Computed values

compound & symmetry & system & functional & remark & result & measured \\
\hline
cubic PrH3 & Fm-3m, No. 225 & - & r²SCAN & - & density 5.79 g/cm³; energy above competing phases 48 meV/atom; states at Fermi level 0.04 per eV per atom & density 5.813 g/cm³ (X-ray) \\
GaHfN & Cccm & - & r²SCAN & - & formation energy -1.21 eV per atom & - \\
monoclinic BiVO3 & Cc, No. 9 & - & a test of r2SCAN+U's magnetic order (no splitting calculated) & not an altermagnet & mean altermagnetic splitting in HSE06 0.000 eV & - \\
hexagonal Hf6WSb2 & P-62m, No. 189 & - & r²SCAN & - & shear modulus 32 GPa; Young's modulus 89 GPa & - \\
cubic ZrCuIn & F-43m, No. 216 & - & r²SCAN & - & bulk modulus 110 GPa & - \\
monoclinic CuMnVSe4 & Pm, No. 6 & - & r2SCAN+rVV10 & - & largest atomic moment 3.74 μB; magnetisation 0.42 T; size of the spin polarisation at Fermi level 85 %; lead of parallel spins over the best other order 44 meV per magnetic atom & - \\
tetragonal TaNb4Fe4Si4(100) surface & I4/m, No. 87 & - & r²SCAN & - & work function 4.45 eV & - \\
monoclinic CuS2 & C2/m, No. 12 & - & r2SCAN+rVV10 & - & density 4.31 g/cm³; energy above competing phases 23 meV/atom; cohesive energy 3.62 eV/atom; states at Fermi level 0.42 per eV per atom & CuS2 (pyrite type, Pa-3): density 4.24 g/cm³ \\
orthorhombic SrBC2 & Pnma, No. 62 & - & r2SCAN+rVV10 & - & bulk modulus 99 GPa & - \\
trigonal LaAu2InO4 & P-3c1, No. 165 & - & r²SCAN & - & density 9.05 g/cm³; energy above competing phases 196 meV/atom; cohesive energy 4.71 eV/atom & - \\
monoclinic V3Sb2 & C2/m, No. 12 & - & r2SCAN+rVV10 & - & calculated band gap 0.00 eV & V3Sb2 (R-3m): band gap 0 eV (a metal, no gap) \\
rhombohedral BaFeTaO5 & R-3m, No. 166 & - & r2SCAN+U & - & magnetic moment 0.00 μB per atom & - \\
tetragonal MnTiN & P4/mmm, No. 123 & - & PBEsol & - & bulk modulus 259 GPa & - \\
tetragonal Ba2MnF7 & I4cm, No. 108 & - & r2SCAN+U & - & calculated least direct gap 2.17 eV & - \\
rhombohedral Ga2GeSb & R3m, No. 160 & without spin polarization & r2SCAN+rVV10 & - & formation energy -0.03 eV per atom & - \\
WSiO3 & Pmma & - & r2SCAN+U & - & formation energy -2.04 eV per atom & - \\
LiI & P63mc & (10-10) surface & r²SCAN & - & ionization energy 6.85 eV & LiI (Fm-3m): ionisation energy 7.3 eV (photoemission threshold) \\
rhombohedral Zn3In2O4 & R-3m, No. 166 & - & r²SCAN & - & density 6.81 g/cm³; energy above competing phases 232 meV/atom; cohesive energy 3.49 eV/atom; states at Fermi level 0.36 per eV per atom & - \\
monoclinic FeScTaO5 & P2_1/c, No. 14 & - & r2SCAN+U & - & formation energy -3.03 eV per atom & - \\
cubic Rb6BaI8(110) surface & Fm-3m, No. 225 & - & r²SCAN & - & surface energy 0.21 J/m² & - \\
Co3Si & P63/mmc & double counting: fixed, bands: pbesol, kelvin: 600 & PBEsol+DMFT at 600 K with a fixed double counting & - & magnetic ions' share of the states at the poorer edge of the gap by DMFT, taken as 0 if there is no gap or a wide band sets it 0.00 % & - \\
Ag3Sn6As & Pm & - & r²SCAN & - & volume 28.5 Å³ per atom & - \\
orthorhombic La3Rh4Zn4 & Immm, No. 71 & - & linear response in r2SCAN & - & electron-phonon coupling λ in r2SCAN 0.62 & - \\
tetragonal Na4WSe4S & P4/nmm, No. 129 & - & r²SCAN & - & magnetic moment 0.00 μB per atom & - \\
cubic Cu6FeO8 & Fm-3m, No. 225 & - & r²SCAN & - & density 5.10 g/cm³; energy above competing phases 57 meV/atom; cohesive energy 4.23 eV/atom; states at Fermi level 0.07 per eV per atom & - \\
hexagonal In2TeSe & P-6m2, No. 187 & - & r2SCAN+rVV10 & - & bulk modulus 25 GPa & - \\
triclinic Y2P2Se6 & P-1, No. 2 & without spin polarization & r2SCAN+rVV10 & - & density 4.66 g/cm³; cohesive energy 4.29 eV/atom & - \\
monoclinic SrAgNbO4 & Cc, No. 9 & - & r²SCAN & - & volume 14.5 Å³ per atom & - \\
monoclinic BaFe2TiO6 & C2/c, No. 15 & - & r2SCAN+U & - & formation energy -2.50 eV per atom & - \\
monoclinic Y3CuO5 & P2_1/m, No. 11 & - & r²SCAN & - & formation energy -3.25 eV per atom & - \\
tetragonal VFeAu & P4/nmm, No. 129 & - & PBEsol & - & magnetic moment 0.00 μB per atom & - \\
B6OS6 & P-3m1 & - & r2SCAN+rVV10 & - & volume 13.5 Å³ per atom & - \\